DFT results

When SnCu$_4$SiS$_6$ (Cm, No. 8) is calculated with r2SCAN+D3(BJ), the volume is 18.4 Å³ per atom.
We ran r2SCAN on Cu$_2$YGeAs (I4mm, No. 107) (lattice fixed to that of YRu$_2$GeAs) and found that its mean distance to the nearest neighbour is 2.573 Å and its mean distance from the Cu site to its 4 nearest neighbours is 2.445 Å.
When V$_2$NbHfC$_4$ (P2/m, No. 10) is calculated with PBEsol, the volume is 10.1 Å³ per atom.
We ran HSE06 on Ti$_3$TaC$_2$N$_2$ (P4/mmm, No. 123) and found that its density of states within about 0.2 eV of the Fermi level is 0.284 states/eV per atom.
We ran r2SCAN on Ag2SbAlS4 (No. 82) and found that its volume is 24.2 Å³ per atom.
When Fr$_3$At$_2$IBr$_3$Cl$_3$ (Cm, No. 8) is calculated with HSE06, the computed smallest direct gap is 2.964 eV.
When ordered BeS$_{0.8}$Te$_{0.2}$ (I-4m2, No. 119) is calculated with HSE06, the electron effective mass is 0.39 electron masses.
When NbTiSi$_4$C$_6$ (Pmm2, No. 25) is calculated with PBEsol (remark: without LO-TO splitting), the highest zone-center phonon is 850 cm⁻¹.
As measured, MnPd (CuAuI type, P4/mmm) has an ordered moment of 4.4 μB (for Mn, 298 K, neutron diffraction). When L10 MnPd (P4/mmm) is calculated with HSEsol, the density of states within about 0.4 eV of the Fermi level is 0.236 states/eV per atom and the largest spin moment on one atom is 4.458 μB.
When IrBaCsH$_6$ (F-43m, No. 216) is calculated with r2SCAN+SOC, the computed smallest direct gap is 2.947 eV.
We ran r2SCAN on CeK$_2$CsCl$_6$ (R3, No. 146) and found that its formation energy is -2.43 eV per atom.
Experimentally, WBi2O6 (Aea2) has a = 5.461 Å (nanostructure, powder XRD, on the paper's own axes). Experimentally, WBi2O6 (Pca21) at ambient pressure has a density of 9.5 g/cm³. We ran r2SCAN on WBi$_2$O$_6$ (Aea2, No. 41) (under 2 GPa) and found that its lattice constant a is 5.469 Å, its lattice constant b is 16.36 Å, its lattice constant c is 5.469 Å, its density is 9.476 g/cm³, its mean distance to the nearest neighbour is 1.983 Å and its longest distance from W to its first shell of neighbours is 1.866 Å.